Simulation summary

DFT-LDA gives Mn2NbSc (No. 123) a density of states within about 0.2 eV of the Fermi level of 1.295 states/eV per atom, a mean Fermi velocity of 2.085 10⁵ m/s, a spin polarisation near the Fermi level of -54.69 % and a largest spin moment on one atom of 1.293 μB.
HSE06 hybrid DFT gives CsLaS2 (No. 194) (lattice parameters set to CsTbS2 values) a computed band gap of 3.1 eV.
DFT-LDA predicts that AlIrMgTi (No. 216) has a computed band gap of 0.9 eV.
Experimentally, MgGa2Se4 (defect chalcopyrite-like, tetragonal, I-4) has a band gap of 2.96 eV (powder, 300 K, UV-Vis-NIR diffuse reflectance). GW (G₀W₀@HSE06) gives magnesium gallium selenide (MgGa2Se4) (No. 121) a computed band gap of 2.8 eV.
HSE06 hybrid DFT gives CaMgS2 (No. 63) a computed smallest direct gap of 4.120 eV and a hole mass (harmonic mean over directions) of 0.518 m_e.
r2SCAN meta-GGA predicts that B2GaInN4 (No. 121) has a computed band gap of 2.4 eV.
HSE06 hybrid DFT predicts that CoPt2Sc3 (No. 123) (remark: without LO-TO splitting) has a top optical phonon of 270 cm⁻¹.
DFT (PBEsol) gives Ge3Sn (No. 166) a lowest optical phonon at the zone centre (negative if imaginary) of 36.64 cm⁻¹.
HSE06 hybrid DFT predicts that Al3CuTi2 (No. 166) (under biaxial strain of +2.25% in the (11-20) plane, other dimensions fixed) has a computed band gap of 0.0 eV.
PET-MAD-S 1.6 (machine-learned potential) predicts that In4GeP2S (I-42m) has a shear modulus (Hill average) of 23.23 GPa, a Young's modulus (Hill average) of 61.40 GPa, an elastic constant C11 of 73.80 GPa, an elastic constant C12 of 49.40 GPa, an elastic constant C13 of 47.00 GPa and an elastic constant C33 of 82.58 GPa.
r2SCAN+rVV10 predicts that GeRb2Se4Zn (No. 121) (biaxial ε_∥ = -2%, (100) plane) has a computed band gap of 2.0 eV.
HISS predicts that B6Ni5Pt (No. 8) has a volume of 9 Å³ per atom.
As measured, ZnSe (F-43m) has a volume of 22.76 Å³/atom (diffraction). DFT (PBEsol) gives ZnSe (I4/m) a volume of 27 Å³ per atom.
DFT (PBEsol) predicts that InO2Ti4Zn (No. 187) has a lowest optical phonon at the zone centre (negative if imaginary) of 75.07 cm⁻¹.
r2SCAN+D3(BJ) predicts that Br2FHRb4 (No. 10) (remark: doubtful: it includes the strain energy of another functional's geometry) has an energy of formation of -1.8 eV per atom.
HISS gives La2Ag2Al (Immm) (on the lattice of Ca2Ag2Al) a computed band gap of 0.0 eV.